Calculated properties

Crystal  Space group  System  Method  Remark  Result  measured
ordered Sn0.5GeSi1.5N4  No. 6  -2% [001] uniaxial strain  PBE  without LO-TO splitting  top zone-centre optical mode 1017 cm^-1  -
AlCu  No. 59  biaxially strained by +3.6% in the (010) plane  PBE  -  calculated energy gap 0.0 eV  unstrained AlCu (body-centered orthorhombic): band gap = 0 eV (metallic, no gap)
monoclinic WO3  P21/c  -  PBE  -  formation enthalpy -2.2 eV atom⁻¹  formation enthalpy = -842.7 kJ/mol, or -2.184 eV/atom (monoclinic, 298 K)
Ta2O5 (tantalum(V) oxide)  No. 59  -  PBE  -  cell length a 3.870 Å; cell parameter along the b axis 13.13 Å; lattice parameter c 3.905 Å; density 7.399 g/cm³; mean nearest-neighbour (NN) spacing 1.923 Å; shortest Ta nearest-neighbour distance 1.885 Å  Ta2O5 (phase not stated): density = 8.2 g/cm³ (printed as specific gravity)
Bi2FeAlO6  No. 146  -  PBEsol  not the ground state  V/N 12 Å³/atom  -
CsRbZrCl6  F-43m  -  PBEsol  -  calculated energy gap 3.6 eV  -
ordered Hf0.5Zr0.5O2  No. 7  biaxially strained by -1% in the (100) plane  MACE-MPA-0 (machine-learned potential)  -  V/N 12 Å³/atom  -
CaHfRu4Ge4  No. 12  -  PBE  -  cell length a 10.64 Å; cell parameter along the b axis 4.225 Å; lattice parameter c 8.510 Å; density 8.662 g/cm³; mean nearest-neighbour (NN) spacing 2.550 Å; lattice parameter β (conventional cell) 113.7 deg  -
Sr2RuPbO6  No. 123  -  SevenNet-l3i5 (machine-learned potential)  -  minimum optical phonon frequency ω_min at the Γ point (imaginary modes negative) -175.2 cm^-1  -
TiO2 (titania)  No. 227  +2.4% equibiaxial strain in (001), other strain components zero  PBEsol  doubtful  harmonic mean of the directional hole effective masses 1.301 m₀  unstrained TiO2 (anatase, I41/amd): hole mass = 0.8 m_e (298 K)
4H-zinc(II) sulfide  -  initially P63mc, polymorph 2  LDA  -  calculated energy gap 2.2 eV  band gap = 3.85 eV (4H)
Li2InSn  No. 225  -  AM05  -  N(E) within ~0.2 eV of E_F 0.295 states/eV per atom  -
ordered GaSbS1.5Te1.5  -  nanosheet, same cell size and shape as Sc2Sb2S3Te3  PBE  doubtful  conduction band minimum below the vacuum level 4.6 eV  -
ZrSiC2  P63mc  -0.75% uniaxial strain along [0001]  HSE06@PBE  -  calculated lowest direct band-gap energy E_dir 1.670 eV  -
Co2NiSi6  No. 164  biaxially strained by -1% in the (0001) plane  PBEsol  -  strain along the (0001) plane normal 0.588 %  -
cubic perovskite lanthanum aluminum oxide  -  biaxially strained by -0.8% in the (001) plane  r²SCAN+D4  -  electron effective mass m* 0.53 m₀  -
ordered Mg0.25Hg0.5Zn0.25O  No. 47  pressure: 8 GPa  BLYP  -  N(E) within ~0.2 eV of E_F 0.129 states/eV per atom  -
ordered W0.75Mo0.25S1.75Te0.25  -  nanosheet  r²SCAN  -  electron effective mass m* 0.37 m₀  -
CdCoO2  Pmc21  spins alternating (001) planes  PBEsol  -  maximum atom-resolved spin moment 2.280 Bohr magnetons  -
SnSb (tin antimonide)  No. 123  -  PBE+D3(BJ)  -  V/N 28 Å³/atom  SnSb (Fm-3m): volume = 28.79 Å³/atom (diffraction)
La2FeAlO6  No. 123  pressure: 3 GPa  PBE  -  N(E) within ~0.2 eV of E_F 0.269 states/eV per atom; spin polarisation near the Fermi level -57.62 %  -
HfSiTe (hafnium silicon telluride)  No. 129  +3% [110] uniaxial strain  LDA  -  calculated energy gap 0.0 eV  -
SrAl6ZrO12  No. 5  biaxially strained by -1% in the (100) plane  PBE  -  longest Sr bond length in the first coordination shell 2.390 Å; strain along the (100) plane normal 0.494 %  -
Sn2C3Si3  R3m  -  PBE  -  N(E) within ~0.2 eV of E_F 0.216 states/eV per atom  -
Ni3Sn2Bi2  No. 12  biaxially strained by -3% in the (010) plane  r²SCAN  -  V/N 19 Å³/atom  -
Ag6InAuS4  No. 148  -  PET-OMAD-S (machine-learned potential)  -  formation enthalpy 0.0 eV atom⁻¹  -
ScGa2AlO6  R3  -  MACE-MPA-0 (machine-learned potential)  -  C44 75.03 GPa; Hill-averaged Poisson ratio 0.301; longitudinal sound velocity v_l (polycrystalline) 7.683 km/s; isotropic aggregate V_S 4.096 km/s; Debye temperature from elastic constants 629.9 K  -
rock salt scandium mononitride  No. 225  -  LDA  -  V/N 11 Å³/atom  volume = 11.46 Å³/atom (diffraction)
zinc blende boron phosphide  -  -  WC  -  formation enthalpy -0.4 eV atom⁻¹  formation enthalpy = -27.6 kcal/mol (cubic, 298 K)
NaLaSn2O6  No. 225  -  r²SCAN+D3(BJ)  -  calculated energy gap 2.1 eV  -
SnMoS2Se2  No. 156  -  r²SCAN+rVV10  -  N(E) within ~0.2 eV of E_F 0.203 states/eV per atom  -
ordered NiP0.5As0.5  No. 38  biaxially strained by -0.5% in the (001) plane  PBEsol  -  calculated energy gap 0.0 eV  -